{"formula": "nickeline (nickel monoarsenide)", "sg": "#194", "case": "at 5 GPa", "xc": "DFT-PBE", "lattice constant a [Å]": 3.609, "lattice constant c [Å]": 4.980, "density [g/cm³]": 7.901, "mean distance to the nearest neighbour [Å]": 2.427, "shortest distance from As to its first shell of neighbours [Å]": 2.427, "longest distance from As to its first shell of neighbours [Å]": 2.427, "expt.": "NiAs (niccolite, P63/mmc) at ambient pressure: density = 7.8 g/cm³; NiAs (nickeline, P63/mmc) at ambient pressure: a = 3.619, c = 5.025 Å"}
{"formula": "BaCrSb2", "sg": "I4/mmm", "case": "at 3 GPa", "xc": "DFT-PBEsol", "lattice constant a [Å]": 4.241, "lattice constant c [Å]": 24.11, "density [g/cm³]": 6.628, "mean distance to the nearest neighbour [Å]": 2.936, "shortest distance from Ba to its first shell of neighbours [Å]": 3.411, "longest distance from Ba to its first shell of neighbours [Å]": 4.241}
{"formula": "PbSbAsO6", "sg": "#149", "xc": "DFT-PBE", "lattice constant a [Å]": 5.186, "lattice constant c [Å]": 5.505, "density [g/cm³]": 6.472, "mean distance to the nearest neighbour [Å]": 1.977}
{"formula": "ScInGa2O6", "sg": "R3", "case": "-1.5% biaxial strain in the (0001) plane", "xc": "DFT-PBEsol", "lattice constant a [Å]": 5.108, "lattice constant c [Å]": 14.20, "density [g/cm³]": 6.138, "mean distance to the nearest neighbour [Å]": 1.962, "shortest distance from Sc to its first shell of neighbours [Å]": 2.027, "longest distance from Sc to its first shell of neighbours [Å]": 2.185}
{"formula": "barium titanium oxide", "sg": "#20", "case": "ε_[001] = +1.5%, uniaxial", "xc": "DFT-PBE", "lattice constant a [Å]": 5.844, "lattice constant b [Å]": 9.978, "lattice constant c [Å]": 14.35, "density [g/cm³]": 5.552, "mean distance to the nearest neighbour [Å]": 2.083, "shortest distance from O to its first shell of neighbours [Å]": 1.854, "expt.": "unstrained BaTiO3 (perovskite, P4mm): density = 6 g/cm³ (approximate)"}
{"formula": "SnSi7C4Ge4", "sg": "P3m1", "case": "at 20 GPa", "xc": "DFT-PBEsol", "remark": "doubtful: the cells may differ in a second way, such as a distortion that only some of them made, so their differences needn't come from the stated change", "lattice constant a [Å]": 2.905, "lattice constant c [Å]": 28.40, "density [g/cm³]": 5.231, "mean distance to the nearest neighbour [Å]": 2.024, "shortest distance from Ge to its first shell of neighbours [Å]": 2.371, "longest distance from Ge to its first shell of neighbours [Å]": 2.646}
{"formula": "LiNa5Se6", "sg": "#189", "case": "at 3 GPa", "xc": "DFT-PBEsol", "lattice constant a [Å]": 7.580, "lattice constant c [Å]": 5.338, "density [g/cm³]": 3.724, "mean distance to the nearest neighbour [Å]": 2.665, "shortest distance from Se to its first shell of neighbours [Å]": 2.475, "longest distance from Se to its first shell of neighbours [Å]": 2.936}
{"formula": "hafnium mononitride", "sg": "#194", "xc": "DFT-PBEsol", "lattice constant a [Å]": 3.120, "lattice constant c [Å]": 5.379, "density [g/cm³]": 14.10, "mean distance to the nearest neighbour [Å]": 2.248, "expt.": "HfN (cubic, Fm-3m): density = 13.8 g/cm³ (298 K)"}
{"formula": "CuCo", "sg": "#194", "xc": "DFT-PBEsol", "lattice constant a [Å]": 2.455, "lattice constant c [Å]": 8.327, "density [g/cm³]": 9.355, "mean distance to the nearest neighbour [Å]": 2.455, "shortest distance from Co to its first shell of neighbours [Å]": 2.455, "longest distance from Co to its first shell of neighbours [Å]": 2.519}
{"formula": "ScMnNi4In2", "sg": "R-3m", "case": "-0.75% biaxial strain in the (0001) plane", "xc": "DFT-PBE", "lattice constant a [Å]": 4.333, "lattice constant c [Å]": 21.51, "density [g/cm³]": 8.036, "mean distance to the nearest neighbour [Å]": 2.622, "shortest distance from Ni to its first shell of neighbours [Å]": 2.613, "longest distance from Ni to its first shell of neighbours [Å]": 3.168}
{"formula": "SnSi7", "sg": "Pm", "case": "-0.5% biaxial strain in the (001) plane", "xc": "DFT-PBE", "lattice constant a [Å]": 7.898, "lattice constant b [Å]": 3.943, "lattice constant c [Å]": 11.93, "density [g/cm³]": 2.985, "mean distance to the nearest neighbour [Å]": 2.389, "shortest distance from Sn to its first shell of neighbours [Å]": 2.542}
{"formula": "Ge2SbAuTe5", "sg": "#156", "xc": "DFT-PBE", "lattice constant a [Å]": 4.250, "lattice constant c [Å]": 16.16, "density [g/cm³]": 7.239, "mean distance to the nearest neighbour [Å]": 2.949, "shortest distance from Au to its first shell of neighbours [Å]": 2.813, "longest distance from Au to its first shell of neighbours [Å]": 2.983}
{"formula": "tetragonal tin(II) fluoride", "case": "ε_[001] = +3%, uniaxial", "xc": "DFT-PBEsol", "lattice constant a [Å]": 5.015, "lattice constant c [Å]": 8.428, "density [g/cm³]": 4.911, "mean distance to the nearest neighbour [Å]": 2.121, "shortest distance from F to its first shell of neighbours [Å]": 2.121, "longest distance from F to its first shell of neighbours [Å]": 2.315, "expt.": "unstrained SnF2 (C2/c): density = 4.85 g/cm³ (293 K)"}
{"formula": "SnSSe", "case": "isolated sheet", "xc": "DFT-r2SCAN", "lattice constant a [Å]": 3.755, "lattice constant b [Å]": 6.491, "mean distance to the nearest neighbour [Å]": 2.625, "height between the outermost atoms [Å]": 3.211}
{"formula": "SnGeSi", "sg": "#8", "case": "+2.4% biaxial strain parallel to (100)", "xc": "DFT-PBE", "lattice constant a [Å]": 15.48, "lattice constant b [Å]": 4.266, "lattice constant c [Å]": 10.32, "density [g/cm³]": 4.462, "mean distance to the nearest neighbour [Å]": 2.540, "shortest distance from Sn to its first shell of neighbours [Å]": 2.601}
{"formula": "CsMnCrF6", "sg": "Imma", "xc": "PBE+U", "lattice constant a [Å]": 7.542, "lattice constant b [Å]": 7.628, "lattice constant c [Å]": 10.78}
{"formula": "NiPtCoFe", "sg": "#47", "case": "ε_[010] = -1.5%, uniaxial", "xc": "DFT-PBEsol", "lattice constant a [Å]": 3.615, "lattice constant b [Å]": 3.562, "lattice constant c [Å]": 3.712, "density [g/cm³]": 12.80, "mean distance to the nearest neighbour [Å]": 2.538, "shortest distance from Ni to its first shell of neighbours [Å]": 2.538}
{"formula": "AlGa4As5", "sg": "#82", "xc": "DFT-PBEsol", "lattice constant a [Å]": 8.961, "lattice constant c [Å]": 5.667, "density [g/cm³]": 4.966, "mean distance to the nearest neighbour [Å]": 2.453}
{"formula": "MoWTe4", "sg": "#187", "case": "-0.8% biaxial strain parallel to (0001)", "xc": "rev-vdW-DF2", "lattice constant a [Å]": 3.521, "lattice constant c [Å]": 14.16, "density [g/cm³]": 8.628, "mean distance to the nearest neighbour [Å]": 2.736, "shortest distance from Mo to its first shell of neighbours [Å]": 2.734, "longest distance from Mo to its first shell of neighbours [Å]": 2.734}
{"formula": "pyrochlore Mn2Y2O7", "case": "FM", "xc": "DFT-PBEsol", "lattice constant a [Å]": 9.855, "density [g/cm³]": 5.547, "mean distance to the nearest neighbour [Å]": 1.967, "expt.": "Mn2Y2O7 (pyrochlore, Fd-3m): a = 9.902 Å (300 K, powder diffraction)"}
{"formula": "karrooite (MgTi2O5)", "sg": "Cmcm", "xc": "DFT-PBE", "lattice constant a [Å]": 3.755, "lattice constant b [Å]": 9.814, "lattice constant c [Å]": 10.12, "density [g/cm³]": 3.565, "mean distance to the nearest neighbour [Å]": 1.900, "shortest distance from Ti to another atom [Å]": 1.814, "expt.": "a = 3.745, b = 9.728, c = 9.99 Å (diffraction, on the paper's own axes), density = 3.58 g/cm³"}
{"formula": "In4S3Se3", "sg": "P2/m", "case": "-1.5% biaxial strain in the (001) plane", "xc": "r2SCAN+D3(BJ)", "lattice constant a [Å]": 6.606, "lattice constant b [Å]": 3.819, "lattice constant c [Å]": 9.450, "density [g/cm³]": 5.519, "mean distance to the nearest neighbour [Å]": 2.600, "shortest distance from In to its first shell of neighbours [Å]": 2.511}
{"formula": "Ag6TeSe5", "sg": "#156", "case": "-1.5% biaxial strain parallel to (0001)", "xc": "DFT-PBE", "lattice constant a [Å]": 4.366, "lattice constant c [Å]": 19.20, "density [g/cm³]": 6.128, "mean distance to the nearest neighbour [Å]": 2.560, "shortest distance from Ag to its first shell of neighbours [Å]": 2.558, "longest distance from Ag to its first shell of neighbours [Å]": 2.758}
{"formula": "Ta2TiSi6", "sg": "#21", "case": "ε_[100] = +1.6%, uniaxial", "xc": "DFT-PBEsol", "lattice constant a [Å]": 4.804, "lattice constant b [Å]": 8.199, "lattice constant c [Å]": 6.543, "density [g/cm³]": 7.452, "mean distance to the nearest neighbour [Å]": 2.557, "shortest distance from Ta to its first shell of neighbours [Å]": 2.603}